| formula | space group | system | theory | theoretical direct band gap [eV] | experimental value |
|---|---|---|---|---|---|
| HfSi2N4 | P21/m | - | HSE06@PBE | 3.680 | - |
| Mg2GeSiO6 | Cc | - | PBE+D3 | 3.914 | - |
| orthorhombic arsenic anhydride | Fdd2, No. 43 | +2.4% equibiaxial strain in (100) | HSE06@PBE | 4.026 | - |
| orthorhombic Ga3PAs2 | Imm2, No. 44 | -0.75% strain applied along the [001] axis | HSE06@PBE | 1.351 | - |
| WSSe | P3m1 | +2.4% biaxial strain in the (0001) plane | rev-vdW-DF2 | 0.881 | WSSe (alloy, P63/mmc): optical gap = 1.77 eV (1 layer, micro-photoluminescence peak) |
| rhombohedral Na2TaNbO6 | R3, No. 146 | -1.5% equibiaxial strain in (0001) | DFT-PBEsol | 2.834 | - |
| monoclinic Ga8Se7S | Cm, No. 8 | applied [100]–[010] shear of +0.75% | HSE06@PBE | 1.574 | - |
| InGaSe3 | C2/m | - | HSE06@PBE | 1.884 | - |
| trigonal calcium nitride fluoride | P-3m1, No. 164 | - | DFT (LDA) | 1.743 | - |
| hexagonal sodium monosulfide | P6_3/mmc, No. 194 | - | GW (G0W0 from PBE) | 3.150 | - |
| beta-GaSe | P63/mmc | started as P63/mmc | r²SCAN+D3(BJ) | 1.487 | smallest direct gap = 1.97 eV (powder, diffuse reflectance) |
| orthorhombic Sn5S3Se2 | Imm2, No. 44 | - | DFT-HSE06 | 0.313 | - |
| rutile (titanium(IV) oxide) | - | -1.5% equibiaxial strain in (110) | WC | 1.919 | unstrained TiO2 (rutile, P42/mnm): smallest direct gap = 3.2 eV |
| P2O3 | Fd-3m | - | HSE06@PBE | 5.524 | - |
| trigonal GaAlPAs | P3m1, No. 156 | +1% equibiaxial strain in (0001) | GW (G0W0 from PBE) | 1.769 | - |
| alpha-gallium(III) arsenate | - | +2% biaxial strain parallel to (0001), zero out-of-plane strain | HSE06@PBE | 4.921 | - |
| trigonal GaAl7N8 | P3m1, No. 156 | - | LAK | 4.506 | - |
| rutile ZnF2 | P42/mnm | - | HSE06@PBE | 5.998 | band gap = 7.0 eV |
| orthorhombic Cd3SeTe2 | Imm2, No. 44 | at 4 GPa | PBEsol0 | 2.216 | - |
| CdSnSiGeO7 | P1 | -1% biaxial strain in the (001) plane | DFT-PBEsol | 2.119 | - |
| CuPt-ordered Ga2PAs | - | +2% biaxial strain parallel to (0001), zero out-of-plane strain | PBE0@PBE | 2.082 | GaP0.5As0.5 (alloy, F-43m): smallest direct gap = 2.04 eV (polycrystal, 1e+17 carriers per cm³, 300 K, electroreflectance) |
| rhombohedral Li9P2N | R-3m, No. 166 | +3% equibiaxial strain in (10-10) | HSE06@PBE | 2.008 | - |
| trigonal In4Ga4SSe7 | P3m1, No. 156 | - | PBE+D3(BJ) | 0.470 | - |
| ferroelectric LiNbO3 | R3c | -3% uniaxial strain along [1-100], other dimensions held | HSE06@PBE | 5.554 | unstrained LiNbO3 (R3c): smallest direct gap = 3.9 eV (single crystal, 298 K, direct transition) |